First-principles data

formula & symmetry & case & theory & result & experiment \\
\hline
CaLa$_2$InO & P2/m, No. 10 & Pb$_{\mathrm{In}}$ center, 1 in 6 & DFT-PBEsol & unit-cell parameter a 4.850 Å; b lattice parameter 5.010 Å; cell length c 5.010 Å; mean dopant-site bond length (CN = 12) 3.513 Å; relative variation of the volume per atom -0.035 % & - \\
In$_3$GaSe$_3$S & Pm, No. 6 & - & r²SCAN+D3(BJ) & unit-cell parameter a 8.599 Å; b lattice parameter 3.911 Å; cell length c 13.56 Å; calculated density 5.150 g/cm3; average nearest-neighbor distance 2.534 Å; interaxial angle β in the conventional cell 105.0 degrees & - \\
Cs2SnHg2Te4 & P-1 & - & DFT-PBEsol & unit-cell parameter a 4.688 Å; b lattice parameter 8.727 Å; cell length c 8.824 Å & - \\
BaAuZnIn & R3m, No. 160 & - & DFT-r2SCAN & unit-cell parameter a 4.584 Å; cell length c 18.35 Å & - \\
dicobalt carbide & Pnnm, No. 58 & - & DFT-r2SCAN & unit-cell parameter a 4.329 Å; b lattice parameter 4.323 Å; cell length c 2.859 Å; calculated density 8.062 g/cm3; average nearest-neighbor distance 1.885 Å; average distance d$_{avg}$ from C to the 6 nearest atoms 1.887 Å & a = 4.465 Å (powder, on the paper's own axes), density 7.76 g/cm³ \\
Ni$_7$Cu$_3$ & C2/m, No. 12 & - & DFT-r2SCAN & unit-cell parameter a 12.62 Å; b lattice parameter 3.496 Å; cell length c 4.966 Å; calculated density 9.294 g/cm3; average nearest-neighbor distance 2.461 Å; interaxial angle β in the conventional cell 101.3 degrees & - \\
In$_2$GaAl$_3$P$_6$ & P3m1, No. 156 & Pb$_{\mathrm{In}}$ center (site 1 of 2), 1 in 6 & DFT-r2SCAN & unit-cell parameter a 3.958 Å; cell length c 19.75 Å; mean dopant-site bond length (CN = 4) 2.658 Å; relative variation of the volume per atom 1.075 % & - \\
H$_2$InAsO$_5$ & P-1, No. 2 & - & DFT-r2SCAN & unit-cell parameter a 5.524 Å; b lattice parameter 5.707 Å; cell length c 6.716 Å & - \\
KCrS$_2$O$_8$ & P-3, No. 147 & N$_{\mathrm{O}}$ center (4-fold site), 1 in 24 & DFT-r2SCAN & unit-cell parameter a 4.766 Å; cell length c 8.135 Å; average nearest-neighbor distance at the doped site 1.512 Å; relative variation of the volume per atom 1.266 % & - \\
GeS2 & I-42d & Te substituting for S, 3.12% Te & DFT-HSE06 & unit-cell parameter a 5.769 Å; cell length c 9.047 Å; mean dopant-site bond length (CN = 2) 2.537 Å; relative variation of the volume per atom 1.676 % & - \\
HfTiN2 & I41/amd & - & DFT-r2SCAN & unit-cell parameter a 4.400 Å; cell length c 8.785 Å & - \\
Ta$_3$Ag$_2$ & I4/mmm, No. 139 & - & DFT-r2SCAN & unit-cell parameter a 3.358 Å; cell length c 15.56 Å; calculated density 14.37 g/cm3; average nearest-neighbor distance 2.810 Å; minimum distance between any two atoms 2.798 Å & - \\